Calculated properties

tetragonal Y2Rb2NF5 in P4/mmm was studied in r²SCAN, where its volume equals 18 Å³/atom.
Within r²SCAN, tetragonal Ba3In2Sn2 intermetallic in P42/mnm is found to have a volume of 39 Å³/atom.
Within r²SCAN, trigonal Cr2CuSe2SCl in P3m1 is found to have a volume of 20 Å³/atom.
Eu4Cu2S5 in P-3m1 was studied in GGA-PBE, where its volume equals 22 Å³/atom.
rhombohedral Co3NiAlSi3 (cobalt nickel aluminum silicide) in R3 was studied in r²SCAN, where its volume equals 11 Å³/atom.
monoclinic Rb2Bi2Se3O9F2 in Cm was studied in r2SCAN+rVV10, where its volume equals 16 Å³/atom. As measured, it has a volume of 16.72 Å³/atom (293 K, diffraction).
orthorhombic IrTeCl in Pmmn (spin-restricted) was studied in r2SCAN+rVV10, where its volume equals 23 Å³/atom.
Within r2SCANh, orthorhombic LiCaSb (lithium calcium antimonide) in Pnma is found to have a volume of 25 Å³/atom.
La2InGe2 in P4/mbm was studied in GGA-PBE, where its volume equals 27 Å³/atom.
Within r2SCAN+U+rVV10, orthorhombic chromium(III) oxyhydroxide in P212121 is found to have a volume of 8 Å³/atom. Measurements on CrO(OH) (Pmn21) find a volume of 7.82 Å³/atom (diffraction).
O3-type potassium chromite was studied in r2SCAN+rVV10, where its volume equals 12 Å³/atom. In experiments on it, the volume is 11.97 Å³/atom (diffraction).
monoclinic V2Pt3 intermetallic in C2/m was studied in r2SCAN+D4, where its volume equals 14 Å³/atom.
orthorhombic Mn2Ca3O7 in Cmc21 was studied in r²SCAN, where its volume equals 11 Å³/atom. Measurements on it find a volume of 11.10 Å³/atom (298 K, diffraction).
Within r²SCAN, orthorhombic RbSiON in Iba2 is found to have a volume of 15 Å³/atom.
triclinic MoNbO3Br5 in P1 (spin-restricted) was studied in vdW-DF3-opt2, where its volume equals 25 Å³/atom.
tetragonal cadmium germanium nitride in I-42d was studied in HSEsol, where its volume equals 13 Å³/atom.